Simulation summary

compound & space group & system & functional & remark & result & experiment \\
\hline
β-cuprous aluminate & - & - & the study of doping limits (r²SCAN, against HSE06's band edges) & - & n-type doping limit below the CBM 1.15 eV; p-type doping limit relative to the valence band maximum -0.16 eV & - \\
GeSSe & I212121 & - & HSE06 hybrid DFT & - & calculated E_g 2.72 eV & - \\
BiCaPd & Pnma & - & r2SCAN meta-GGA & - & bulk modulus 66 GPa & - \\
Ru5Si4 & Pnma & - & r2SCAN meta-GGA & - & bulk modulus 250 GPa & - \\
La2PbSb2Te3 (0 0 1) & P4/nmm & slab: large & r2SCAN meta-GGA & - & r²SCAN ΔE_ads(O) 0.82 eV & - \\
Sc5GeSe5 & C2/m & - & r2SCAN meta-GGA & - & ρ_calc 4.73 g cm⁻³; decomposition energy ΔE_d (compound minus competing phases) -18 meV per atom; E_coh 5.12 eV/atom; D(E_F) 0.23 per eV per atom & - \\
MgMnHfO4 & P4122 & - & r²SCAN+U & - & bulk modulus 146 GPa & - \\
C15 Fe2Zr & - & - & DFT (PBEsol) & - & magnetization M 0.97 μ_B/atom & saturation moment per atom = 1.047 μB (4.2 K, saturation magnetization) \\
PdTiF8 & C2 & - & r²SCAN+rVV10 & - & bulk modulus 43 GPa & - \\
Cu11Mg2BeInSn5Te20 & I-4 & - & r2SCAN meta-GGA & - & bulk modulus 50 GPa & - \\
Mg4MnN6Ta & C2/m & - & r2SCAN meta-GGA & - & bulk modulus 188 GPa & - \\
iridium monosilicide (IrSi) & P21/c & - & r2SCAN meta-GGA & - & cell volume per atom 14.1 Å³/atom & IrSi (Pnma): volume = 13.99 Å³/atom (diffraction) \\
AgNaO3Se2Si2 & P2 & - & r2SCAN meta-GGA & - & E_form -1.80 eV/atom & - \\
Mn4Al3 & C2/m & - & r2SCAN meta-GGA & - & bulk modulus 74 GPa & - \\
Cs2H & P42/mnm & - & r2SCAN meta-GGA & - & E_form -0.09 eV/atom & - \\
(COS)(CO2)7 & R3 & (20-25) surface & r²SCAN+rVV10 & - & surface energy γ 0.12 J m-2 & - \\
GeIr2O6 & Pmma & - & HSE06 hybrid DFT & - & ρ_calc 10.04 g cm⁻³; decomposition energy ΔE_d (compound minus competing phases) 40 meV per atom & - \\
Bi2Pt3Sn & P63/mmc & compare: mixture & DFT-LDA & - & V_0 (LDA) 21.30 Å³/atom; formation energy in the local density approximation -0.352 eV/atom & - \\
Re3InAs5Te & Fmm2 & - & r²SCAN+rVV10 & - & G-modulus 103 GPa; Young's modulus (Y) 255 GPa & - \\
Co3LaNi2 & P6/mmm & compare: mixture & RPBE & - & RPBE equilibrium volume 14.95 Å³/atom; RPBE formation energy -0.108 eV/atom; largest atomic magnetic moment calculated with the RPBE functional 1.61 μB & - \\
AgIn3Sb2Te2 (0 0 1) & P-4m2 & - & the study of adsorption in HSE06 (starting from r²SCAN+rVV10's structures) & - & E_ads(S) from HSE06 0.88 eV & - \\
Hf3Os4Sn & P4/mmm & - & r2SCAN meta-GGA & - & G-modulus 133 GPa; Young's modulus (Y) 337 GPa & - \\
NiPd11Zn4 & P-42m & - & r2SCAN meta-GGA & - & cell volume per atom 14.3 Å³/atom & - \\
GdAg11GaAs3Se16 & Cm & (001) surface & r2SCAN meta-GGA & perhaps lowered by a distortion & surface energy γ 0.24 J m-2 & - \\
C2Ge2Zr3 & R-3m & - & r2SCAN meta-GGA & - & E_form -0.68 eV/atom & - \\
Co4Ni5Pt9 (1 9 1) & Cmmm & - & r2SCAN meta-GGA & on (191), O next to Co and Pt, H to Pt & H2O dissociated-state energy with the fragments next to each other (r2SCAN meta-GGA) -0.70 eV & - \\
Cd12Hg5S12Se6Sn (1 3 1) & Cm & - & r²SCAN+rVV10 & - & surface energy γ 0.40 J m-2 & - \\
AlFeLi2O4 & Pc & - & r²SCAN+U & - & bulk modulus 93 GPa & - \\
PZr3 & P42/n & - & r2SCAN meta-GGA & - & magnetization M 0.00 μ_B/atom & - \\
K2PdSe2 & Cmc21 & - & r²SCAN+rVV10 & - & magnetization M 0.00 μ_B/atom & - \\
HgCdS2 & P3m1 & - & an optimally tuned hybrid (PBE-based) & - & optimally tuned short-range exact-exchange fraction 28.5 %; position variance ⟨r²⟩ − ⟨r⟩² of the tuning Wannier function 2.68 Å² & - \\
As2BRb3 (0 0 1) & Immm & slab: large & the study of adsorption in HSE06+D4 (starting from r²SCAN+rVV10's structures) & - & H adsorption energy (HSE06+D4) 0.52 eV & - \\